Calculated properties

Compound; Space group; Case; Theory; Remark; Result; expt.
LiBaMg; Cmcm, No. 63; -; r2SCAN meta-GGA; -; "volumetric mass density 2.71 g/cm3; cohesive energy per atom 1.81 eV per atom; DOS at EF 0.84 per eV per atom"; -
iron monoxide (FeO); I4/mmm, No. 139; double counting: following, kelvin: 600; PBEsol+DMFT at 600 K, paramagnetic; -; "band gap of the paramagnetic state from DMFT 2.1 eV; largest long-lived local moment of the paramagnet along a single axis from dynamical mean-field theory 3.8 μ_B; largest instantaneous local magnetic moment along one axis from DMFT 3.87 μ_B"; -
NiB; Pnma; -; r2SCAN meta-GGA; -; atomic volume 7.9 Å3/atom; NiB (Cmcm): volume 8.02 Å³/atom (diffraction)
LuSnSbO6; P312, No. 149; -; r2SCAN meta-GGA; -; atomic volume 12.7 Å3/atom; -
GaHfTaO6; P312; -; DD-r2SCANH with spin-orbit coupling; -; calculated Eg 5.89 eV; -
WXe2Cl6; Fm-3m, No. 225; -; HSE06 hybrid DFT; -; calculated direct band gap 2.78 eV; -
YNi4Hg; F-43m; -; r2SCAN meta-GGA; -; "volumetric mass density 10.25 g/cm3; signed distance to the hull of all other phases (positive above) -7 meV atom⁻¹; cohesive energy per atom 4.16 eV per atom; DOS at EF 0.46 per eV per atom"; -
TiTe3; P21/m; -; rev-vdW-DF2; -; heat of formation -0.51 eV per atom; -
Cs3Mn2O6; R3m, No. 160; -; r2SCAN+U; the magnetic order is undecided; "largest site-resolved magnetic moment 2.56 μ_B; μ0M 0.00 T; ferromagnetic stabilization energy relative to the lowest competing magnetic order -30 meV per magnetic atom"; -
NdMnReO6; Pc, No. 7; -; r2SCAN+U; -; heat of formation -2.42 eV per atom; -
MnFeCo3; Cm; -; r2SCAN meta-GGA; -; heat of formation -0.12 eV per atom; -
K4Li2Sc4S9; P3m1; no spin; r2SCAN meta-GGA; -; "volumetric mass density 2.51 g/cm3; cohesive energy per atom 4.49 eV per atom"; -